First-principles data

- In<sub>4</sub>ClBr<sub>3</sub> in Cmmm, no. 65: PET-MAD-S 1.6 (machine-learned potential) cell volume per atom 30 Å^3/atom
- Laves phase CsBi<sub>2</sub>: PET-OMat-S (machine-learned potential) bulk modulus 30 GPa
- Ag<sub>6</sub>AlSb in Pmm2, no. 25: DFT-PBE volumetric mass density 8.895 g cm⁻³, average distance from each atom to its closest neighbor 2.901 Å, unit cell dimension a 4.763 Å, cell parameter along the b axis 6.061 Å, lattice parameter c 5.147 Å, mean Sb-site bond distance (CN = 12) 3.007 Å
- SnGeTe<sub>2</sub> in P4/mmm, no. 123, (100) plane strained biaxially by +1%: PET-OMat-S (machine-learned potential) cell volume per atom 30 Å^3/atom
- zinc-blende SiGe: PW91 theoretical VBM–CBM gap 0.6 eV [measured: Si0.5Ge0.5 (alloy, amorphous): optical gap 1.43 eV (film, hydrogenated a-Si,Ge:H, about 50 at.% Ge, magnetron sputtered, Tauc plot)]
- Sc<sub>2</sub>GeSiO<sub>7</sub> in Cm, no. 8, at the lattice parameters of In<sub>2</sub>GeSiO<sub>7</sub>: DFT-PBEsol average distance from each atom to its closest neighbor 1.771 Å, mean Sc-site bond distance (CN = 6) 2.154 Å
- GaAl<sub>2</sub>PAs<sub>2</sub> in P3m1, no. 156, +0.5% uniaxial deformation along [0001]: DFT-PBE cell volume per atom 23 Å^3/atom
- TiSSe, sheet, +2% biaxial strain in its plane: DFT-PBEsol theoretical VBM–CBM gap 0.0 eV
- Sn<sub>3</sub>S<sub>2</sub>Se in C2/m, no. 12, Immm ordered phase: DFT-PBE cell volume per atom 26 Å^3/atom
- LiFeHf<sub>2</sub>O<sub>6</sub> in R3, no. 146: PET-OMat-S (machine-learned potential) C<sub>44</sub> 58.94 GPa, Poisson's ratio (Voigt–Reuss–Hill average) 0.288, polycrystalline longitudinal sound velocity 5.516 km s⁻¹, polycrystalline transverse sound velocity 3.010 km s⁻¹, Debye temperature from elastic wave velocities 441.5 K
- InAlN<sub>2</sub> in R-3m, no. 166, at the lattice parameters of ScAlN<sub>2</sub>: revPBE theoretical VBM–CBM gap 2.2 eV [measured: Al0.5In0.5N (alloy, wurtzite, P63mc): optical gap 2.56 eV (film, sputtered on sapphire, degenerate n-type 10^20-10^21 cm-3, Burstein-Moss shifted)]
- ZrSiC<sub>2</sub> in P6<sub>3</sub>mc, no. 186: DFT-PBE CBM effective mass 0.23 m_0
- ScInN<sub>2</sub> in P3m1, no. 156: DFT-PBEsol static dielectric constant 13
- HfSi4C5 in R3m: GFN1-xTB (tight binding) theoretical direct gap E<sub>g</sub>,dir 1.567 eV
- BaAl<sub>2</sub>SnO<sub>6</sub> in R32, no. 155: DFT-PBEsol ΔE<sub>f</sub> -2.5 eV per atom
- Mn3GaN in P4/mmm, -1.5% biaxial strain in the (001) plane: DFT-PBEsol (remark: not the ground state) cell volume per atom 10 Å^3/atom [measured: unstrained Mn3GaN (Pm-3m): volume 11.85 Å³/atom (diffraction)]